Computed values

DFT-PBE predicts that ordered Ge$_{0.5}$Si$_{0.5}$O$_2$ in P2$_1$2$_1$2, #18 (under an applied pressure of 4 GPa) has a calculated minimum vertical band gap of 3.055 eV.
PBE+D3(BJ) predicts that O$_2$Sn in P6$_3$mc, #186 (+4.5% (0001) biaxial strain, out-of-plane dimension fixed) has an avg. NN distance r$_{NN}$ of 2.165 Å, a distance from tin to the closest atom in its first coordination shell of 2.162 Å and a maximum first-shell Sn–neighbour separation r$_{max}$ of 2.170 Å.
DFT-PBE gives Li$_2$PdSe$_2$ in Immm, #71 (remark: without LO-TO splitting) a highest Γ-point phonon frequency of 411 cm^-1.
r2SCAN+rVV10 gives HfO$_6$Sr$_2$Ta in I4/m, #87 a density of states within about 0.2 eV of the Fermi energy of 0.219 states/eV per atom.
DFT-r2SCAN gives B2 AlRu in Pm-3m, #221 (-4.5% axial strain in the [001] direction) a volume of 13.1 Å³ per atom. Experimentally, unstrained AlRu (Pm-3m) has a volume of 13.39 Å³/atom (diffraction).
EAM (force field) gives L10 FeNi a volume of 10.3 Å³ per atom. In the lab, it shows a volume of 11.49 Å³/atom (diffraction).
DFT-PBEsol predicts that F$_2$Fe in P4$_2$/mnm, #136 has a maximum local spin moment of 3.573 μB. Experimentally, F2Fe (P42/mnm) has an ordered moment of 4 μB (for Fe, 23 K).
DFT (LDA) gives In4Te3 in R-3m a density of states within about 0.2 eV of the Fermi energy of 0.472 states/eV per atom.
SevenNet-0 (machine-learned potential) predicts that CuInO$_2$ in P4mm, #99 has a volume of 13.8 Å³ per atom. As measured, CuInO2 (R-3m) has a volume of 13.60 Å³/atom (diffraction).
PET-OMat-S (machine-learned potential) gives Co$_6$TaTi in P4/mmm, #123 a formation enthalpy of -0.25 eV per atom.
B3LYP predicts that ordered AlP$_{0.5}$Sb$_{0.5}$ in P-4m2, #115 has a calculated bandgap of 1.90 eV.
revPBE predicts that WNbMo2 in P2/m has a volume of 16.6 Å³ per atom.
PET-OMat-S (machine-learned potential) predicts that ordered Zr$_{0.25}$Ti$_{0.75}$Si$_2$ in C222, #21 (+2% axial strain in the [100] direction) has an energy difference ΔE with respect to the unstrained lattice of 4.013 meV atom⁻¹ and an axial stress under uniaxial loading (tensile positive) of 4.201 GPa.
GFN1-xTB (tight binding) predicts that InGaN2 in P3m1 has a volume of 15.0 Å³ per atom.
r2SCAN+rVV10 gives AlB$_3$Ga$_2$N$_6$ in P3m1, #156 a calculated bandgap of 0.00 eV.
MACE-MPA-0+D3(BJ) (machine-learned potential) predicts that YScN2 in P-4m2 (remark: without LO-TO splitting) has a highest Γ-point phonon frequency of 574 cm^-1.